| compound | space group | system | theory | remark | result | expt. |
|---|---|---|---|---|---|---|
| Zr2GeSiO8 | C2/m | - | DFT-PBEsol | - | mean electron effective mass 0.43 m_e | - |
| LaScAl2O6 | I-42m, tetragonal | 1.5 GPa | DFT-r2SCAN | - | mean electron effective mass 1.30 m_e | - |
| HfMnB | P-62m | - | DFT-PBE | - | calculated band gap 0.00 eV | - |
| β-LiAl | Fd-3m, cubic | 7.5 GPa | rSCAN | - | volume 14.2 Å³/atom | - |
| CdInGe | F-43m, cubic | - | DFT-PBEsol | - | volume 24.2 Å³/atom | - |
| SrHfBi2Sb4 | P4/mmm, tetragonal | - | DFT-PBE | - | density of states at the Fermi level 0.732 states/eV per atom | - |
| SiGe | Ama2, orthorhombic | - | Tersoff (force field) | without LO-TO splitting | highest zone-center phonon frequency 497 cm-1 | Si0.5Ge0.5 (diamond-type random alloy, Fd-3m): highest zone-centre phonon 490 cm⁻¹ (film, 300 K, Raman scattering) |
| MoSeTe | P6_3mc, hexagonal | (0001) plane strained biaxially by -0.5% | PET-OMat-S+D3(BJ) (machine-learned potential) | - | energy relative to the unstrained cell 0.645 meV/atom; mean in-plane stress, positive in tension -0.959 GPa | - |
| CaCu2O2 | I4_1/amd, tetragonal | sheared by +2.25% between the [110] and [001] axes | DFT-r2SCAN | doubtful: the cell may not be fully relaxed | calculated band gap 1.82 eV | - |
| zircon-type GdVO4 | - | (110) plane strained biaxially by +1% | DFT-PBE | - | strain normal to the (110) plane -1.341 % | - |
| VW3MoC4N | Cm, monoclinic | uniaxially strained by +2.25% along [100], zero transverse strain | DFT-r2SCAN | - | density of states within about 0.2 eV of the Fermi level 0.143 states/eV per atom; energy relative to the unstrained cell 13.24 meV/atom; uniaxial stress, positive in tension 18.42 GPa | - |
| Nb3Al3C5 | P6_3/mmc, hexagonal | 5 GPa | PET-OMAD-S (machine-learned potential) | - | volume 10.9 Å³/atom | - |